rVV10 run on MnGe2SeTe2 [P3m1, trigonal] (remark: not the ground state; without LO-TO splitting) finished: highest Γ-point phonon frequency = 167 1/cm
GGA-PBEsol run on ordered In0.2Al0.8N [R-3m, rhombohedral], biaxial ε∥ = +0.8%, (0001) plane finished: min. optical phonon freq. at Γ (imag. as negative) = 117.4 1/cm, direction-averaged lattice contribution to the thermal conductivity at room temperature = 14.56 W/mK, phonon thermal conductivity perpendicular to the c-axis at room temperature = 17.00 W/mK, κph ∥ c at room temperature = 9.662 W/mK, κl,avg (300 K, no isotope scattering) = 14.57 W/mK
AFQMC run on rock-salt barium oxide [Fm-3m, cubic] finished: cohesive energy Ec = 5.108 eV atom⁻¹ [expt.: cohesive energy 984 kJ/mol (heats of formation)]
LDA+SOC run on Al2MgZn2 [I4/mmm, tetragonal] finished: density of states within about 0.2 eV of the Fermi energy = 0.293 states/eV per atom
r²SCAN+D3(BJ) run on K4H3F [I4/mmm] finished: min. optical phonon freq. at Γ (imag. as negative) = 87.44 1/cm, direction-averaged optical dielectric constant = 2.424, static refractive index n(0) averaged over directions = 1.557, ne − no = -0.001
TM run on NbAg [P4/nmm] finished: mean atomic volume = 17.3 Å3/atom
r²SCAN run on AlGaCu2SeS3 [P1, triclinic] finished: min. optical phonon freq. at Γ (imag. as negative) = 75.36 1/cm
r²SCAN run on Ca2HgNSb [P4/mmm] finished: D_calc = 6.336 g/cm³, average nearest-neighbor distance = 2.557 Å, cell parameter a = 4.903 Å, cell parameter along the c axis = 4.541 Å, Hg-site bond length averaged over the 2 nearest neighbours = 2.271 Å
SevenNet-l3i5 (machine-learned potential) run on Nb3W5 [C2] finished: min. optical phonon freq. at Γ (imag. as negative) = 96.64 1/cm
mBEEF run on AuZrGe2 [P4/nmm, tetragonal] (remark: doubtful: the cell isn't fully relaxed) finished: mean atomic volume = 17.6 Å3/atom
DFT-LDA run on LaTeF [R-3m, rhombohedral] finished: calculated minimum vertical band gap = 1.427 eV
r²SCAN+D3(BJ)-ATM run on BaAgAuF6 [C2] finished: calculated minimum vertical band gap = 0.829 eV
HISS run on monoclinic Cu2GeS3 [Cc] finished: calculated minimum vertical band gap = 2.017 eV [expt.: band gap 1.59 eV (exciton photoluminescence)]
HSE run on AlGaMg [I4mm, tetragonal] finished: calculated energy gap = 0.00 eV
r²SCAN run on TiPtSi [F-43m], at 12 GPa finished: mean atomic volume = 15.9 Å3/atom
PBEsol+DMFT run on Ga2TiMg5 [C222, orthorhombic] finished: largest paramagnetic-state d-shell local moment at long times = 0.851 Bohr magnetons, largest instantaneous d-electron local moment = 1.931 Bohr magnetons, quasiparticle mass enhancement factor m*/mb = 1.421
GGA-PBEsol run on NbP2 [C2/m], -0.5% biaxial strain in the (001) plane finished: min. optical phonon freq. at Γ (imag. as negative) = 166.4 1/cm
EAM (force field) run on AlCu2 [P-3m1, trigonal] finished: mean atomic volume = 13.5 Å3/atom
PET-MAD-S 1.6 (machine-learned potential) run on InB3As4 [P-4m2, tetragonal] finished: enthalpy of formation = 0.03 eV atom⁻¹
PET-OMat-S+D3(BJ) (machine-learned potential) run on AgCaSCl [R-3m, rhombohedral] finished: mean atomic volume = 22.7 Å3/atom
DFT-LDA run on Al2Na6As3P [Cm, monoclinic] finished: mean atomic volume = 22.4 Å3/atom
SevenNet-0 (machine-learned potential) run on Hg3ZnSTe3 [R3m], +2.4% biaxial strain in the (11-20) plane, other dimensions held finished: E(ε) − E(0) = 7.526 meV/atom, ⟨σ∥⟩ (tension positive) = 1.683 GPa
GGA-PBEsol run on K2Mg2PSb [P4mm] finished: Hill-averaged shear modulus GH = 18.05 GPa, E_Hill = 44.30 GPa, elastic stiffness coefficient c11 = 65.06 GPa, elastic stiffness coefficient c12 = 7.93 GPa, elastic stiffness coefficient c13 = 15.14 GPa
r²SCAN+D4 run on AuRbSe2O8 [P-1, triclinic] (remark: doubtful) finished: average electron effective mass = 3.48 mₑ